Computed values

Calculations on GaAl in Cm with rSCAN yield a DOS near EF (about ±0.2 eV) of 0.354 states/eV per atom.

Calculations on Sn2S2SeTe in P3m1 (ε_biax = +1% in the (0001) plane) with r2SCAN+rVV10 yield a DOS near EF (about ±0.2 eV) of 0.199 states/eV per atom.

Calculations on InGaN2 in P-6m2 with WC yield a DOS near EF (about ±0.2 eV) of 0.040 states/eV per atom.

Calculations on a two-dimensional (2D) nanosheet of WNbTe4 (biaxial strain ε∥ = -1%) with GGA-PBEsol yield a DOS near EF (about ±0.2 eV) of 0.268 states/eV per atom, a strain energy of 3.024 meV atom⁻¹ and a mean in-plane 2D stress (positive = tensile) of -1.290 N/m.

As measured, CoNi (alloy, Fm-3m) has an ordered moment of 1.8 μB (for Co, neutron diffuse scattering). With r²SCAN, we obtain for CoNi in Pm-3m a DOS near EF (about ±0.2 eV) of 1.155 states/eV per atom, an avg. Fermi velocity vF of 3.547 10⁵ m/s, a spin polarisation in the vicinity of the Fermi level of -75.30 % and a maximum local spin moment of 1.926 μ_B.

With GGA-PBEsol, we obtain for TiW3C2N2 in P3m1 ([1-100] axis strained uniaxially by -0.8%) a DOS near EF (about ±0.2 eV) of 0.358 states/eV per atom, a strain energy of 1.172 meV atom⁻¹ and a uniaxial tensile stress (negative in compression) of -4.404 GPa.

With PBE+D3(BJ), we obtain for LiAg2 in P-3m1 a DOS near EF (about ±0.2 eV) of 0.279 states/eV per atom and an avg. Fermi velocity vF of 11.17 10⁵ m/s.

Calculations on SiPt in I-4m2 with GGA-PBEsol yield a DOS near EF (about ±0.2 eV) of 0.458 states/eV per atom.